First-principles data

- Cs2SnI6 (Fm-3m): MACE-MPA-0 (machine-learned potential) V/N 48.2 Å3/atom; vs observed: volume = 43.67 Å³/atom (293 K, diffraction)
- ZrHfCa₂Te₆ (No. 14): PBE V/N 31.3 Å3/atom
- SiGe₃ (No. 115): GFN1-xTB (tight binding) V/N 23.7 Å3/atom
- CdKCl₃ (No. 221): PBE V/N 28.8 Å3/atom
- ZrTiSr₂O₆ (No. 123): MACE-MPA-0 (machine-learned potential) V/N 13.5 Å3/atom
- Ta₂YNdO₈ (No. 3): PBEsol V/N 12.5 Å3/atom
- Al₂AgCuS₄ (No. 82): LDA V/N 19.0 Å3/atom
- MgZnF4 (P-421m): PBE V/N 11.8 Å3/atom
- Nb₂TaC₃ (No. 164): PBEsol V/N 11.0 Å3/atom
- InAlSc₃N₅ (No. 44): PBEsol V/N 10.9 Å3/atom
- SnPbSe2 (P4/mmm): PBE V/N 28.8 Å3/atom
- Au₄NI (No. 119): r2SCAN V/N 20.0 Å3/atom